crystal	space group	case	functional	remark	result	lab value
Ir3Ge7	#229	+0.5% uniaxial strain along [001]	DFT-PBEsol	-	mean density of states in a window of roughly ±0.4 eV centred on EF 0.204 states/eV per atom; total energy per atom referenced to zero strain 0.248 meV/atom; uniaxial normal stress (compression negative) 1.171 GPa	-
TaNbN2	#164	on the lattice of TaMoN2	DFT-PBE	-	mean density of states in a window of roughly ±0.4 eV centred on EF 0.283 states/eV per atom	-
RuGe2	#64	-1% biaxial strain in the (001) plane	BLYP	-	mean density of states in a window of roughly ±0.4 eV centred on EF 0.692 states/eV per atom; total energy per atom referenced to zero strain 1.300 meV/atom; mean in-plane stress σ∥ (positive = tensile) -1.082 GPa	-
Ge3Ta5C5Sn3	#156	-	rev-vdW-DF2	-	mean density of states in a window of roughly ±0.4 eV centred on EF 0.537 states/eV per atom	-
V7WCN5	#38	+1.8% shear strain between [100] and [010]	DFT-r2SCAN	-	mean density of states in a window of roughly ±0.4 eV centred on EF 0.470 states/eV per atom; total energy per atom referenced to zero strain 2.142 meV/atom; stress in shear 3.833 GPa	-
Mg14AlSb	P-6m2	-	DFT-PBE	-	mean density of states in a window of roughly ±0.4 eV centred on EF 0.409 states/eV per atom	-
MoReS2Te2	#44	+2% biaxial strain in the (010) plane	DFT-PBEsol	-	mean density of states in a window of roughly ±0.4 eV centred on EF 0.405 states/eV per atom; total energy per atom referenced to zero strain 6.302 meV/atom; mean in-plane stress σ∥ (positive = tensile) 2.235 GPa	-
orthorhombic molybdenum hemicarbide	-	-0.5% biaxial strain in the (001) plane	DFT (LDA)	-	mean density of states in a window of roughly ±0.4 eV centred on EF 0.544 states/eV per atom; total energy per atom referenced to zero strain 1.084 meV/atom; mean in-plane stress σ∥ (positive = tensile) -3.037 GPa	-
RhIr5Al6	P4/mmm	-	DFT-PBEsol	doubtful	mean density of states in a window of roughly ±0.4 eV centred on EF 0.254 states/eV per atom	-
MnPt2Pd9	#164	-	DFT (LDA)	doubtful	mean density of states in a window of roughly ±0.4 eV centred on EF 1.256 states/eV per atom; spin polarization near EF 4.00 %	-
AuTaO4	#13	-	DFT-r2SCAN	-	mean density of states in a window of roughly ±0.4 eV centred on EF 0.286 states/eV per atom	-
Si8C3Ge5	#8	+2.4% biaxial strain in the (001) plane	MS2	-	mean density of states in a window of roughly ±0.4 eV centred on EF 0.107 states/eV per atom	-
WTi3O8	P2/m	+1.5% shear strain between [010] and [001]	DFT-r2SCAN	doubtful	mean density of states in a window of roughly ±0.4 eV centred on EF 0.388 states/eV per atom	-
Fe5B2P	#140	+1.5% biaxial strain in the (001) plane	DFT-PBEsol	-	mean density of states in a window of roughly ±0.4 eV centred on EF 0.940 states/eV per atom; spin polarization near EF -40.18 %; maximum local spin moment 1.871 μB; mean in-plane stress σ∥ (positive = tensile) 4.259 GPa	unstrained Fe5B2P (tetragonal, I4/mcm): ordered moment 1.73 μB (for Fe, magnetization)
Pt7Ge2Si2	#156	-	AM05	-	mean density of states in a window of roughly ±0.4 eV centred on EF 0.257 states/eV per atom	-
ZrSi5Ge6	#156	-	SCAN	doubtful	mean density of states in a window of roughly ±0.4 eV centred on EF 0.158 states/eV per atom	-
pyrite-type iridium(IV) oxide	-	+2% biaxial strain in the (111) plane	PBE+SOC	doubtful	mean density of states in a window of roughly ±0.4 eV centred on EF 0.596 states/eV per atom	-
MgCr4O8	#216	spins ferromagnetic	DFT-PBEsol	-	mean density of states in a window of roughly ±0.4 eV centred on EF 0.501 states/eV per atom; spin polarization near EF 99.99 %; maximum local spin moment 2.703 μB	-
Gd2Co7-type La2Ni7	-	+1% biaxial strain in the (0001) plane	DFT-PBE	-	mean density of states in a window of roughly ±0.4 eV centred on EF 0.952 states/eV per atom	-
In2Ga3AuBi6	#156	on the lattice of In2Ga3AuSb6	DFT-r2SCAN	-	mean density of states in a window of roughly ±0.4 eV centred on EF 0.249 states/eV per atom	-
HfZr2VTe8	#156	-	DFT-PBE	-	mean density of states in a window of roughly ±0.4 eV centred on EF 0.470 states/eV per atom; spin polarization near EF 36.10 %; maximum local spin moment 1.453 μB	-
TiReS3Se	#156	-3% biaxial strain in the (0001) plane	DFT (LDA)	doubtful	mean density of states in a window of roughly ±0.4 eV centred on EF 0.634 states/eV per atom	-
Mo4InSe8	#216	-	DFT-PBEsol	doubtful: the average over energy may be far from the value at the Fermi level itself, and can even change the other way	mean density of states in a window of roughly ±0.4 eV centred on EF 0.384 states/eV per atom; spin polarization near EF -20.60 %	-
Au8In3Bi	P-6m2	-	DFT-r2SCAN	doubtful	mean density of states in a window of roughly ±0.4 eV centred on EF 0.308 states/eV per atom	-
LaThRu6B4	#191	-3% biaxial strain in the (10-10) plane, other dimensions held	DFT-r2SCAN	-	mean density of states in a window of roughly ±0.4 eV centred on EF 0.608 states/eV per atom; total energy per atom referenced to zero strain 43.22 meV/atom; mean in-plane stress σ∥ (positive = tensile) -18.47 GPa	-
Cr2As	#129	+2% biaxial strain in the (001) plane	DFT (LDA)	-	mean density of states in a window of roughly ±0.4 eV centred on EF 1.094 states/eV per atom; maximum local spin moment 1.088 μB; total energy per atom referenced to zero strain 10.73 meV/atom; mean in-plane stress σ∥ (positive = tensile) 6.083 GPa	unstrained Cr2As (Cu2Sb type, P4/nmm): ordered moment 0.4 μB (for Cr, M(I) site)
NaYIr5Ag5	#35	-	PBE+rVV10L	-	mean density of states in a window of roughly ±0.4 eV centred on EF 0.633 states/eV per atom	-
IrMn	#123	-	DFT-PBEsol	doubtful: the run may have ended in a false, metastable or unconverged electronic or spin state	mean density of states in a window of roughly ±0.4 eV centred on EF 0.982 states/eV per atom; maximum local spin moment 2.028 μB	-
Cu6STe5	#25	+1.5% biaxial strain in the (001) plane, other dimensions held	DFT-r2SCAN	-	mean density of states in a window of roughly ±0.4 eV centred on EF 0.493 states/eV per atom	-
ScB3N4	#44	on the lattice of AlB3N4	PBE+D3(BJ)	-	mean density of states in a window of roughly ±0.4 eV centred on EF 0.102 states/eV per atom	-
MgRuSn4	I4/mcm	+2.4% biaxial strain in the (001) plane, other dimensions held	DFT-r2SCAN	doubtful	mean density of states in a window of roughly ±0.4 eV centred on EF 0.255 states/eV per atom	-
TiMo3Co8	#115	-	DFT-r2SCAN	-	mean density of states in a window of roughly ±0.4 eV centred on EF 1.105 states/eV per atom; spin polarization near EF -21.01 %; maximum local spin moment 1.639 μB	-